Formula & Method & Result & lab value \\
\hline
zinc-blende gallium antimonide & r2SCAN0 & mean atomic volume 28.3 A^3/atom & - \\
chalcopyrite cadmium germanium arsenide & r2SCAN+rVV10, Reuss's bound at 300 K & B0 62 GPa & bulk modulus 69.9 GPa (from the measured elastic constants of Hailing et al. 1982) \\